## Ga3Se2 (space group R-3m)
MS1 results
mean atomic volume: 21.3 A^3/atom

## CN (space group P6₃mc, #186)
TPSS results
DOS near EF (about ±0.2 eV): 0.430 states/eV per atom
⟨vF⟩: 5.204 10⁵ m/s

## NbV₂Sn (space group Ama2, #40)
HISS+SOC results
DOS near EF (about ±0.2 eV): 0.755 states/eV per atom

## BeAg₂HfS₄ (space group I4̄2m, #121)
r2SCAN results
crystallographic density Dx: 5.215 g/cc
average nearest-neighbor distance: 2.276 Å
a: 5.384 Å
length of lattice vector c: 11.68 Å
Hf-site bond length averaged over the 4 nearest neighbours: 2.405 Å

## TaW₂Al₅ (space group P4/mmm, #123)
PBEsol results
remark: without LO-TO splitting
highest Γ-point phonon frequency: 353 cm-1

## Lu₂CN₂O₂ (space group P6₃/mmc, #194), at the lattice parameters of In₂CN₂O₂
r2SCAN results
effective mass of electrons: 0.66 m_0

## CoTiO₃ (space group Pnma, #62)
PET-OMat-S (machine-learned potential) results
G_VRH: 78.68 GPa
aggregate Young's modulus Y (VRH): 207.7 GPa
Voigt-Reuss-Hill Poisson ratio ν_VRH: 0.320
longitudinal sound velocity vl (polycrystalline): 7.665 km/s
aggregate shear-wave velocity VS: 3.945 km/s
elastic Debye temperature θD: 607.1 K
lab value: CoTiO3 (ilmenite structure, R-3): longitudinal speed of sound = 7.37 km/s (polycrystal)

## Zr₄C₂PO (space group R3̄m, #166)
PBEsol results
ΔEf: -1.51 eV/atom

## B1 YSe, under 3 GPa pressure
SevenNet-0 (machine-learned potential) results
mean atomic volume: 23.4 A^3/atom
lab value: YSe (Fm-3m) at ambient pressure: volume = 23.76 Å³/atom (diffraction)

## TaN (space group P6₃/mmc, #194), under 1.5 GPa pressure
LDA (VWN) results
DOS near EF (about ±0.2 eV): 0.265 states/eV per atom
⟨vF⟩: 4.779 10⁵ m/s

## FeIn4 (space group Im-3m), spins 120° spiral
PBEsol results
remark: doubtful
magnetic moment: 0.00 Bohr magnetons per atom

## D023 Pd₃In, (001) biaxial strain, ε∥ = +1%, ε⊥ = 0
vdW-DF2 results
remark: doubtful: the average over energy may be far from the value at the Fermi level itself, and can even change the other way
DOS near EF (about ±0.2 eV): 0.355 states/eV per atom

## Sc₂CuGeO₅ (space group P3m1, #156)
LDA+U results
largest local magnetic moment (spin contribution): 0.002 μ_B

## Hg₂SO₄ (space group P2/c, #13), uniaxially strained by -0.8% along [010]
r2SCAN+D3(BJ) results
calculated Eg^dir: 3.091 eV

## C₄H₆AuF₆N₂P (space group Pa3̄, #205), uniaxially strained by -1% along [110]
rVV10 results
mean atomic volume: 11.4 A^3/atom
lab value: unstrained C4H6AuF6N2P (Pa-3): volume = 11.80 Å³/atom (90 K, diffraction)

## LuNiSi (space group I41md)
HISS results
calculated bandgap energy: 0.00 eV